* Mg5Sb [Cmmm, No. 65]: MACE-MPA-0 (machine-learned potential) volume 23.3 Å³/atom
* Mg3ZnCd2S3Se3 [Cm]: PET-OMAD-S (machine-learned potential) volume 24.4 Å³/atom
* Zn3MgSSe3 [Cm, No. 8]: DFT (r2SCAN) volume 22.8 Å³/atom
* GaSc3N4 [C2/c, No. 15]: DFT (r2SCAN) volume 11.0 Å³/atom
* cubic perovskite FeBaO3: hybrid DFT (HSE06) volume 12.2 Å³/atom [experimental value: FeBaO3 (R3m): volume 13.08 Å³/atom (293 K, diffraction)]
* half-Heusler CoNbGe: DFT (PBEsol) volume 15.0 Å³/atom
* PdFr2As [Amm2, No. 38]: PET-MAD-S 1.6 (machine-learned potential) volume 36.0 Å³/atom
* KTaN2 [I-42d]: r2SCAN+rVV10 volume 18.0 Å³/atom
* Ni2Mg3O6 [I4/mmm, No. 139]: SevenNet-l3i5 (machine-learned potential) (remark: doubtful: it relaxed to a cell whose proportions differ from the given one's by over 8%) volume 10.7 Å³/atom
* TiSc2B6 [P6/mmm, No. 191]: DFT (PBEsol) volume 9.3 Å³/atom
* Bi2AgS3Cl [P2_1/m, No. 11]: DFT (PBEsol) volume 22.5 Å³/atom [experimental value: volume 23.39 Å³/atom (diffraction)]
* Al3CuMoNb [P6_3mc, No. 186]: DFT (PBEsol) volume 14.3 Å³/atom